cadmium tin arsenide (CdSnAs2) (#31) | HSE06 hybrid DFT (remark: doubtful: it includes the strain energy of another functional's geometry) | energy relative to the I-42d order: 53.98 meV/atom
TeSeO4 (Ima2), -1.5% biaxial strain in the (100) plane | r2SCAN meta-GGA | volume: 15.2 Å³ per atom [experiment: unstrained TeSeO4 (P1): volume 15.14 Å³/atom (diffraction)]
BaSr2Zn3O6 (#5) | MACE-MPA-0 (machine-learned potential) | lowest optical phonon at the zone centre (negative if imaginary): 60.57 cm⁻¹
BaCu2Se2 (Pnma), +1.2% biaxial strain in the (001) plane | r2SCAN meta-GGA | volume: 22.0 Å³ per atom [experiment: unstrained BaCu2Se2 (Pnma): volume 21.78 Å³/atom (diffraction)]
Fe3Co2 (#164), -4.5% biaxial (0001) strain at constant perpendicular cell length | BEEF-vdW | net moment: 2.22 μB per atom
InGa6As5P2 (#44) | PET-MAD-S 1.6 (machine-learned potential) | energy of formation: -0.44 eV per atom
Sr2MgI6 (#12) | rev-vdW-DF2 | lowest optical phonon at the zone centre (negative if imaginary): 14.92 cm⁻¹
elpasolite Cs2KCoF6 | r2SCAN meta-GGA | density: 4.375 g/cm³ | mean distance to the nearest neighbour: 2.243 Å | lattice constant a: 8.986 Å | mean distance from the Co site to its 6 nearest neighbours: 1.925 Å [experiment: a = 8.97 Å (powder, X-ray diffraction)]
GaPd6Te (#123) | r2SCAN meta-GGA | elastic constant C33: 199.9 GPa | elastic constant C44: 51.30 GPa | Poisson's ratio (Hill average): 0.377 | longitudinal speed of sound in a polycrystal: 4.417 km/s | transverse speed of sound in a polycrystal: 1.964 km/s | elastic Debye temperature: 263.7 K
Mg2PbSnSe4 (#25) | DFT (PBEsol) | bulk modulus: 58 GPa
YGe2 (#139) | HSE06 hybrid DFT (remark: doubtful: it includes the strain energy of another functional's geometry) | energy of formation: -0.38 eV per atom
VMnFeIn (#216), lattice fixed to that of VMnFeAl | WC | net moment: 0.21 μB per atom
Pt2AgCu4 (#160) | SevenNet-0 (machine-learned potential) | volume: 14.1 Å³ per atom
C4H2N2Te4 (#14), at 4.5 GPa | rVV10 | lattice constant a: 4.635 Å | lattice constant b: 12.37 Å | lattice constant c: 6.920 Å | density: 5.115 g/cm³ | mean distance to the nearest neighbour: 1.508 Å | mean distance from the Te site to its first shell of neighbours: 2.122 Å
MgV3O8 (#12) | HSE06 hybrid DFT | net moment: 0.08 μB per atom
Ti4Se7Te (P3m1) | MACE-MPA-0 (machine-learned potential) (remark: doubtful: it includes the strain energy of another functional's geometry) | energy of formation: -1.06 eV per atom